Calculated properties

Compound, Space group, System, Functional, Remark, Result, measured
Al2TaPO8, P2, -, GGA-PBE, -, volume 9.2 Å³/atom, -
antiperovskite Fe3GaN, -, spins ferromagnetic, GGA-PBE, -, lattice constant a 3.796 Å; density 7.626 g/cm³; mean distance to the nearest neighbour 2.055 Å, "Fe3GaN (Pm-3m): a = 3.797 Å (powder, X-ray diffraction)"
Na2TaNbO6, R3, -, GGA-PBEsol, doubtful: it includes the strain energy of another functional's geometry, formation energy -2.72 eV/atom, -
Al5Co3, Im-3m, -, GGA-PBEsol, without LO-TO splitting, highest zone-center phonon 504 cm-1, -
ordered Mg0.75Cd0.25O, Cm, -, GGA-PBEsol, -, electron effective mass 0.29 m_e, -
hexagonal BaVSe3, -, +2% biaxial strain in the (0001) plane, GGA-PBE, -, lattice constant a 7.152 Å; lattice constant c 5.918 Å; density 5.386 g/cm³; mean distance to the nearest neighbour 2.732 Å; shortest distance from V to its first shell of neighbours 2.521 Å; longest distance from V to its first shell of neighbours 2.521 Å, "unstrained BaVSe3 (P63/mmc): a = 6.999, c = 5.862 Å (diffraction)"
NiWO4, P2/c, "+1.5% biaxial strain in the (001) plane, other dimensions held", GGA-PBE, -, "hole mass (harmonic mean over directions) 2.538 m_e; largest spin moment on one atom 1.571 μB; energy relative to the unstrained cell 4.449 meV/atom; mean in-plane stress, positive in tension 4.652 GPa", "NiWO4 (P2/c): ordered moment = 2.25 μB (for Ni, by neutron diffraction, on a single crystal)"
Zn2Sn2GeO8, C2/m, on the lattice of Cd2Sn2GeO8, TPSS, -, electron effective mass 0.17 m_e, -